Simulation summary

Within r2SCAN meta-GGA, tetragonal CuMo8 [No. 139] (cell parameters taken from TiMo8) is found to have a B0 of 226 GPa.
Within r2SCAN meta-GGA, CaGa2GeO6 [R-3] is found to have a B0 of 127 GPa.
CdZn6Se7 [R3m] was studied in PET-OMat-S (machine-learned potential), where its B0 equals 54 GPa.
Within r2SCAN meta-GGA, tetragonal Ru2CuAl [No. 123] is found to have a B0 of 232 GPa.
In2Ga2AsSb3 [R-3m] was studied in DFT (PBEsol), where its B0 equals 63 GPa.
cubic NaBaZnBi [No. 216] was studied in DFT (PBEsol), where its B0 equals 26 GPa.
cubic HfPdAgAl [No. 216] was studied in HISS, where its B0 equals 150 GPa.
Within MEAM (force field), tetragonal Mn2Fe3Ni5 [No. 123] is found to have a B0 of 172 GPa.
Cu6Pb [R-3m] was studied in r2SCAN meta-GGA, where its B0 equals 101 GPa.
Within DFT (PBEsol), tetragonal Ba2FeZnN [No. 123] (remark: not the ground state; doubtful) is found to have a B0 of 61 GPa.
orthorhombic LaGaO3 [No. 74] was studied in MACE-MPA-0 (machine-learned potential), where its B0 equals 169 GPa. Experiment gives LaGaO3 (Pnma) a bulk modulus of 165 GPa (second-order Birch-Murnaghan fit to published V-P data).
Within SevenNet-l3i5 (machine-learned potential), monoclinic Zn2Ga2N2SO [No. 6] is found to have a B0 of 118 GPa.
Within PET-OMat-S (machine-learned potential), tetragonal Ta7Ru [No. 139] is found to have a B0 of 203 GPa.
trigonal Ta3CrAl2C2 [No. 156] was studied in HSE06 hybrid DFT, where its B0 equals 206 GPa.
trigonal Sr2ZnO3 [No. 164] (cell parameters taken from Ca2ZnO3) was studied in DFT (PBEsol), where its B0 equals 215 GPa.
hexagonal YAuSi [No. 194] (cell parameters taken from YCuSi) was studied in PET-OMat-S (machine-learned potential), where its B0 equals 156 GPa.